Computed values

Compound, Symmetry, System, experiment, Theory, Remark, Result
Bi5KS8, Cm, -, -, "an optimally tuned hybrid (PBE-based, with a spin-orbit correction)", -, calculated energy difference ΔE_g between the smallest direct and fundamental band gaps using the optimally tuned (OT) hybrid 0.15 eV
Y2CTe, P63/mmc, -, -, HSE06, -, total magnetic moment per atom 0.00 μB/atom
LiSb4Te7, P-3m1, -, -, "r2SCAN+rVV10, for the best-conducting or the mean polarisation", above a zero of ε1 at 0.18 eV that is too damped to count, energy of the first plasmon for the polarisation of highest conductivity or averaged over polarisations 16.35 eV
niobium nitride, P-62m, -, "NbN (hexagonal epsilon-NbN, P63/mmc): shear modulus = 200.5 GPa (ceramic, 300 K, ultrasonic interferometry); NbN (hexagonal): Young's modulus = 480 GPa", r2SCAN, -, shear elastic modulus 177 GPa; Young's modulus E 444 GPa
Au2Pt7, P-3m1, no spin, -, r2SCAN+rVV10, -, formation energy per atom 0.02 eV per atom
SnLi2Se3, Cc, -, -, r2SCAN, -, "κ_L along a at 300 K (BTE, r2SCAN) 2.89 W/(m·K); phonon thermal conductivity along b at 300 K from r²SCAN Boltzmann transport calculations 2.64 W/(m·K); c-axis κ_lat at 300 K from first-principles Boltzmann transport (r²SCAN) 4.02 W/(m·K); thermal-conductivity-weighted median phonon mean free path at 300 K from r2SCAN BTE calculations 59.4 nm; directionally averaged lattice thermal conductivity κ_l at 300 K for a monoisotopic composition (Peierls–Boltzmann equation, r2SCAN) 3.13 W/(m·K); Γ_4ph/Γ_total of heat-carrying phonons at 300 K (r2SCAN, BTE) 15.3 %"
ordered Cd0.8Zn0.2O, Cmc21, -, -, HSE06, -, cell volume per atom 15.3 Å³/atom
Mo4N3, I4/mmm, (100) surface, -, r2SCAN, -, surface energy per unit area 1.15 J/m²
(010)-oriented SLAO surface, Cmcm, -, -, r2SCAN, -, surface energy per unit area 0.86 J/m²
LuO2H2Cl, P21/m, -, "volume = 11.46 Å³/atom (140 K, diffraction)", rev-vdW-DF2, -, cell volume per atom 11.5 Å³/atom
Sc2SeS2, Immm, carriers: holes, -, "full matrix elements in PBEsol, on HSE06's bands", -, hole mobility calculated with full matrix elements 120 cm2/V·s
chalcopyrite cadmium silicon arsenide, -, -, -, "r2SCAN with the gap of HSE06, with independent particles", -, "k (film, λ = 193 nm) 2.52; thin-film refractive index (n) at λ = 193 nm 1.64"
Sc4SrO6, Cmcm, -, -, r2SCAN, -, crystal density 4.55 g/cm3; formation energy ΔE_cp relative to the most competing phases 78 meV per atom; cohesive energy 6.61 eV per atom; N(E_F) 0.33 per eV per atom
lithium indium molybdate, C2/c, -, -, Boltzmann equation in r2SCAN, -, "off-diagonal fraction κ_OD/κ_L at 300 K (BTE, r2SCAN) 12.99 %; max/min LTC anisotropy at 300 K (DFT-r2SCAN + BTE) 1.48; 300 K lattice thermal conductivity (LTC) in the lowest-κ direction from r2SCAN Boltzmann transport calculations 3.03 W/(m·K); mean fractional phonon linewidth at T = 300 K from r²SCAN Boltzmann transport calculations 2.53 %; average lattice thermal conductivity at 300 K (r2SCAN) 3.66 W/(m·K)"
Fe5NbP6O24, R3, -, -, r2SCAN+U, -, compression modulus 136 GPa
Ga2Ba2O5, Pbca, -, -, r2SCAN, -, shear elastic modulus 30 GPa; Young's modulus E 81 GPa